tetragonal PdCa3Ba (I4mm); PET-OMat-S (machine-learned potential); bulk modulus 18 GPa
rhombohedral In2Rh3Sc2 (R-3m); MACE-MPA-0 (machine-learned potential); elastic constant C44 42.35 GPa; Poisson's ratio (Hill average) 0.314; longitudinal speed of sound in a polycrystal 4.654 km/s; transverse speed of sound in a polycrystal 2.422 km/s; elastic Debye temperature 304.8 K
SrMg3SnN4 (Cm), +2.25% biaxial strain in the (001) plane; HSE06 hybrid DFT; theoretical smallest direct gap 2.122 eV; energy relative to the unstrained cell 6.573 meV/atom; mean in-plane stress, positive in tension 3.148 GPa
SrYO4 (Cm); DFT (PBEsol); mean distance from the Y site to its 8 nearest neighbours 2.429 Å
triclinic InTlSr2Br5Cl (P1); r2SCAN meta-GGA; lattice constant a 8.023 Å; lattice constant b 8.062 Å; lattice constant c 8.133 Å; density 4.035 g/cm³; mean distance to the nearest neighbour 3.033 Å
hexagonal W3Ta2N5 (P-6m2); HSE06 hybrid DFT; density of states within about 0.2 eV of the Fermi level 0.347 states/eV per atom
ecandrewsite (zinc metatitanate), (0001) in-plane biaxial strain of +1.2%; DFT (PBEsol); lowest optical phonon at the zone centre (negative if imaginary) 130.9 cm⁻¹; mean electronic relative permittivity 5.938; long-wavelength refractive index (mean over directions) 2.437; birefringence (extraordinary less ordinary index) -0.262
monoclinic hafnium trisulfide (P21/m), uniaxially strained by +4.5% along [010], zero transverse strain; HSE06+D3; theoretical band gap 2.17 eV [lab value: unstrained HfS3 (monoclinic P2_1/m, P21/m): band gap 2.45 eV (single crystal, UV-VIS absorption)]
orthorhombic Al2IrRu2Ti (Cmmm); optPBE-vdW; bulk modulus 213 GPa
monoclinic Al4AuMg (C2/m); MACE-MPA-0 (machine-learned potential); volume 17.2 Å³/atom
monoclinic AlGaInYN4 (Pm); HSE06 hybrid DFT; theoretical band gap 2.31 eV
AlB2-type niobium diboride (P6/mmm), (10-10) in-plane biaxial strain of +1.6%; r2SCAN meta-GGA; lowest optical phonon at the zone centre (negative if imaginary) 386.8 cm⁻¹
orthorhombic Ir2TiHf (Imma); vdW-DF; volume 16.9 Å³/atom
tetragonal AlAg2BS4 (I-4); PET-OMat-S (machine-learned potential); elastic constant C44 19.66 GPa; Poisson's ratio (Hill average) 0.372; longitudinal speed of sound in a polycrystal 4.974 km/s; transverse speed of sound in a polycrystal 2.244 km/s; elastic Debye temperature 282.7 K
orthorhombic barium azide (Fddd); SevenNet-0 (machine-learned potential) (remark: without LO-TO splitting); highest zone-center phonon 2174 cm-1
Be2Hg4TeSe5 (Cm), -3% biaxial strain in the (001) plane; HSE06 hybrid DFT; volume 24.4 Å³/atom
orthorhombic indium tantalate (Cmmm), uniaxially strained by +2% along [100], zero transverse strain; HSE06 hybrid DFT; theoretical smallest direct gap 3.944 eV
cubic SnCaNaK (F-43m); optB88-vdW; volume 30.3 Å³/atom
MgCdZn4O6 (P3m1); PET-OMAD-S (machine-learned potential) (remark: without LO-TO splitting); highest zone-center phonon 601 cm-1
cubic SnCuPdHf (F-43m); HSE12s; bulk modulus 144 GPa
monoclinic Cs2FrI2Br (Cm); r2SCAN0; theoretical band gap 5.67 eV
rhombohedral Sn3Ge2CPb2 (R3m); r2SCAN meta-GGA (remark: doubtful: the cell and its end members may not have kept one structure); energy of mixing from Sn3Ge3Pb2 and Sn3C3Pb2 in the R3m structure 138.3 meV/atom
MgZnSe2 (R3m), +1.5% biaxial strain in the (0001) plane; r2SCAN meta-GGA; volume 24.9 Å³/atom
monoclinic Bi2Sc6PS3 (C2/m); HSE06 hybrid DFT; formation energy -1.51 eV/atom
trigonal Ag2SrS2 (P-3m1); LDA (VWN); electron effective mass 0.13 m_e
tetragonal Bi3GaHf2 (P-4m2), at 3 GPa; SevenNet-0 (machine-learned potential); lowest optical phonon at the zone centre (negative if imaginary) 32.71 cm⁻¹
orthorhombic CuNb3 (Cmmm); r2SCAN+rVV10; density of states within about 0.2 eV of the Fermi level 0.795 states/eV per atom; mean Fermi velocity 4.373 10⁵ m/s
Ba2CuNiGe6 (Amm2), at 2 GPa; DFT (PBEsol); volume 19.6 Å³/atom
cubic AlAuHf (F-43m); AM05; electron effective mass 0.31 m_e
triclinic BiTe2 (P-1); rVV10; formation energy -0.12 eV/atom
tetragonal Sn2AlIn (P4/mmm); PET-OMAD-S (machine-learned potential) (remark: doubtful: it relaxed to a cell whose proportions differ from the given one's by over 8%); elastic constant C44 15.22 GPa; Poisson's ratio (Hill average) 0.435; longitudinal speed of sound in a polycrystal 3.033 km/s; transverse speed of sound in a polycrystal 1.027 km/s; elastic Debye temperature 120.8 K
monoclinic Ga5AsSb4 (Cm); M08-HX; theoretical smallest direct gap 3.143 eV [lab value: GaAs0.2Sb0.8 (alloy, F-43m): band gap 0.68 eV (polycrystal, 300 K, optical)]